{"formula": "LiFeGe₂O₆", "sg": "C2/c, #15", "xc": "r²SCAN+U", "largest atomic moment [μB]": 3.94, "magnetisation [T]": 0.00, "lead of parallel spins over the best other order [meV per magnetic atom]": -12, "expt.": "LiFeGe2O6 (P21/c): ordered moment 4.48 μB (for Fe, at 1.5 K, by neutron diffraction)"}
{"formula": "Sc2NiAs", "sg": "P21/m", "xc": "PBEsol", "shear modulus [GPa]": 54, "Young's modulus [GPa]": 138}
{"formula": "Li₃Ir", "sg": "Pnma, #62", "xc": "r2SCAN", "volume [Å³ per atom]": 14.1}
{"formula": "La2Te", "sg": "R-3m", "xc": "r2SCAN", "volume [Å³ per atom]": 38.8}
{"formula": "AuTaO₄", "sg": "P1̄, #2", "case": "temperature: 300, grain: 20", "xc": "Boltzmann equation in PET-OMat, on a structure that the potential relaxed and DFT didn't", "share of the lattice thermal conductivity that is tunnelling between modes at 300 K by the Boltzmann equation in a learned potential [%]": 1.04, "share of the heat-carrying phonons' scattering that is by four-phonon collisions at 300 K by the Boltzmann equation in a learned potential [%]": 4.1, "free path beyond which half of the heat is carried at 300 K by the Boltzmann equation in a learned potential [nm]": 91.9, "lattice thermal conductivity along a at 300 K by the Boltzmann equation in a learned potential [W/(m K)]": 10.46, "lattice thermal conductivity along b at 300 K by the Boltzmann equation in a learned potential [W/(m K)]": 14.07, "lattice thermal conductivity along c at 300 K by the Boltzmann equation in a learned potential [W/(m K)]": 10.35}
{"formula": "CuZnW2O8", "sg": "P1", "xc": "r²SCAN+U with independent particles and r²SCAN+U's gap, at long wavelengths", "long-wave birefringence by independent particles": 0.262, "long-wave refractive index by independent particles": 2.44}
{"formula": "Mo", "sg": "Im-3m", "case": "no spin", "xc": "r2SCAN", "formation energy [eV per atom]": 0.00}
{"formula": "PbNd₂Si₂Se₈", "sg": "Cc, #9", "xc": "HSE06", "remark": "4f levels left out", "calculated band gap [eV]": 2.43}